When unstrained ZnO (P63mc) is measured, the volume is 11.90 Å³/atom (298 K, diffraction). Calculations on B1 ZnO (-1.6% biaxial strain in the (001) plane) with PET-OMat-S (machine-learned potential) yield a cell volume per atom of 10.1 Å³/atom.
Calculations on SrCaZr2O6 in P4/mmm with MACE-MPA-0 (machine-learned potential) yield a cell volume per atom of 14.6 Å³/atom.
With PET-OMAD-S (machine-learned potential), we obtain for ordered AlP0.75Sb0.25 in Amm2 a cell volume per atom of 22.4 Å³/atom.
As measured, HfFe6Ge6 (P6/mmm) has a volume of 13.48 Å³/atom (diffraction). Calculations on HfFe6Ge6 in P6/mmm (no spin) with PBEsol yield a cell volume per atom of 12.9 Å³/atom.
With optB88-vdW, we obtain for LaBC in I4mm a cell volume per atom of 18.9 Å³/atom.
Experimentally, SiC (51-layer polytype, R3m) has a volume of 10.34 Å³/atom (diffraction). With PBE, we obtain for 4H-SiC a cell volume per atom of 10.5 Å³/atom.
Calculations on Al4TeSe2S in P3m1 with PBE+D3(BJ) yield a cell volume per atom of 25.2 Å³/atom.
With LDA, we obtain for Mg2TiGeO6 in R3 a cell volume per atom of 9.7 Å³/atom.
With PBEsol, we obtain for RuCo2NiSi8 in Pmmm (+1.5% biaxial strain in the (001) plane) a cell volume per atom of 13.3 Å³/atom.
Calculations on Ba8As4OH2 in I4/mmm (+1% uniaxial strain along [001]) with PBEsol yield a cell volume per atom of 29.9 Å³/atom.
Calculations on TaVS5 in Pm with PET-MAD-S 1.6 (machine-learned potential) yield a cell volume per atom of 20.9 Å³/atom.
In the lab, SrSnO3 (Pnma) shows a volume of 13.07 Å³/atom (diffraction). Calculations on cubic SrSnO3 with PET-OMAD-S (machine-learned potential) yield a cell volume per atom of 13.4 Å³/atom.
With PET-MAD-S 1.6 (machine-learned potential), we obtain for PtCu2Al6 in I4/mmm (at 3 GPa) a cell volume per atom of 16.0 Å³/atom.
Experimentally, C (Fd-3m) has a volume of 5.67 Å³/atom (323 K, diffraction). Calculations on C in R-3m (started as R-3m (form 2)) with rev-vdW-DF2 yield a cell volume per atom of 8.9 Å³/atom.
With Stillinger-Weber (force field), we obtain for Zn3STe2 in Cm (+1.5% biaxial strain in the (010) plane) a cell volume per atom of 25.9 Å³/atom.
With LDA, we obtain for ordered Ta0.5Nb0.5P in Cm a cell volume per atom of 15.2 Å³/atom.